At the mBJ level, MgMnCu4Si2S8 (Pm) shows a max. atomic spin moment m_s of 4.265 μB.

According to r²SCAN, HgIn4As4S (R3m) (on the lattice of HgIn4P4S) (remark: without LO-TO splitting) has a top zone-centre optical mode of 342 cm⁻¹.

According to r²SCAN, TiIrCuAl (F-43m) has an enthalpy of formation of -0.72 eV per atom.

According to vdW-DF3-opt1, TiSn2S4Se2 (P-3m1) (remark: doubtful: the gap is so narrow that the bands may be inverted) has a hole eff. mass (directional harmonic avg.) of 0.397 mₑ.

According to r²SCAN-L, VFeCoSn (F-43m) has a D(E) averaged from about 0.2 eV below to about 0.2 eV above E_F of 0.436 states/eV per atom, an average v_F of 2.247 10⁵ m/s, a spin polarization near the Fermi level of 75.15 % and a max. atomic spin moment m_s of 1.167 μB.

At the PBEsol level, Ag2Al2SeS3 (C2) (remark: without LO-TO splitting) shows a top zone-centre optical mode of 431 cm⁻¹.

At the LAK level, LuZrPSe (R3m) shows a D(E) averaged from about 0.2 eV below to about 0.2 eV above E_F of 0.274 states/eV per atom and an average v_F of 3.201 10⁵ m/s.

According to BLYP, LuCo2Ge2 (I4/mmm) has a D(E) averaged from about 0.2 eV below to about 0.2 eV above E_F of 0.770 states/eV per atom.

At the OFR2 level, Mn3Ni2 (P4/mmm) (remark: doubtful) shows a net magnetic moment μ of 1.92 Bohr magnetons per atom.

As measured, unstrained MoO3 (orthorhombic alpha-MoO3, Pnma) has a band gap of 3.2 eV. According to MS-B86bl, MoO3-II (-0.75% uniaxial strain along [001]) has a calculated E_gap of 2.23 eV.

At the LDA level, IrPt4 (I4/m) shows a D(E) averaged from about 0.2 eV below to about 0.2 eV above E_F of 1.478 states/eV per atom.

According to PET-MAD-S 1.6 (machine-learned potential), Ca4Cu2SbAsBi2 (Cm) has a K_0 of 41 GPa.

Experiment gives unstrained BaZrO3 (perovskite, Pm-3m) a static permittivity of 43 (298 K). At the PBEsol level, cubic perovskite BaZrO3 (-1% uniaxial strain along [001]) shows a static relative permittivity of 74.6.

At the r²SCAN level, KNaTeBr6 (P312) (+1% uniaxial strain along [11-20], other dimensions held) shows a calculated smallest valence-to-conduction band gap at the same k-point of 2.866 eV.

At the HSE06 level, PNO (Cc) shows a volume of 12.8 Å³ per atom.

At the PBEsol level, Ca4BiSeSI (I-4m2) (remark: doubtful) shows a static relative permittivity of 23.4.